DFT results

Q: What does DFT-r2SCAN give for Zn4Cr3Hf5N4 (Cm) (remark: doubtful: the cells may differ in a second way, such as a distortion that only some of them made, so their differences needn't come from the stated change)?
A: The volume is 14 Å³ per atom.

Task: estimate the DFT-PBEsol result for PdSr3Ba (I4mm).
Answer: volume 45 Å³ per atom

Task: estimate the DFT-r2SCAN result for Pt5Pd (P4/mmm).
Answer: volume 15 Å³ per atom

Q: What does DFT-PBEsol give for CeCoC2 (Cc)?
A: The volume is 12 Å³ per atom.

Task: estimate the DFT-PBEsol result for TlLa5S4 (I4/m).
Answer: volume 26 Å³ per atom

Task: estimate the DFT-PBEsol result for CaGeSeO6 (P312).
Answer: volume 12 Å³ per atom

Task: estimate the r²SCAN+rVV10 result for MgNi2Ga (P4/mmm).
Answer: volume 13 Å³ per atom

Task: estimate the MACE-MPA-0 (machine-learned potential) result for Ni2AgSn4 (C2/m).
Answer: volume 21 Å³ per atom

Q: What does DFT-r2SCAN give for CGe3 (Pmmn)?
A: The volume is 17 Å³ per atom.

Task: estimate the DFT-r2SCAN result for MgSr2P2 (Cmc21).
Answer: volume 27 Å³ per atom

Task: estimate the DFT-HSE06 result for Ru2Ni3Al2Si3 (Amm2).
Answer: volume 12 Å³ per atom

Task: estimate the DFT-PBEsol result for Ta5NbMo6 (Immm).
Answer: volume 16 Å³ per atom

Task: estimate the MACE-MPA-0 (machine-learned potential) result for AlGa3BAs5 (Cm).
Answer: volume 22 Å³ per atom

Q: What does rev-vdW-DF2 give for ZrPtSe2Te2 (Cm)?
A: The volume is 26 Å³ per atom.

Q: What does DFT-HSE06 give for W4Lu3YN12 (C2)?
A: The volume is 15 Å³ per atom.

Q: What does PET-OMat-S (machine-learned potential) give for Pt4WMo (P6/mmm)?
A: The volume is 16 Å³ per atom.

Task: estimate the DFT-r2SCAN result for Ti5MoN6 (I4/mmm).
Answer: volume 12 Å³ per atom

Q: What does DFT-PBEsol give for CdHg2SeO6 (P-1)?
A: The volume is 15 Å³ per atom.
In experiments on CdHg2SeO6 (P-1), the volume is 15.30 Å³/atom (diffraction).

Task: estimate the EAM (force field) result for Fe2Mo (P63/mmc).
Answer: volume 13 Å³ per atom

Task: estimate the DFT-PBEsol result for Cu2V (I4/mmm).
Answer: volume 12 Å³ per atom

Task: estimate the PET-MAD-S 1.6+D3(BJ) (machine-learned potential) result for SnMgAt4 (C2/m).
Answer: volume 41 Å³ per atom

Task: estimate the DFT-PBEsol result for SnAuPd4Cu2 (Amm2).
Answer: volume 15 Å³ per atom

Task: estimate the DFT-HSE06 result for Cr7V (Cmmm).
Answer: volume 11 Å³ per atom

Task: estimate the r²SCAN+SOC result for Cu3Au-type Ir3Ta.
Answer: volume 15 Å³ per atom
When it is measured, the volume is 14.70 Å³/atom (diffraction).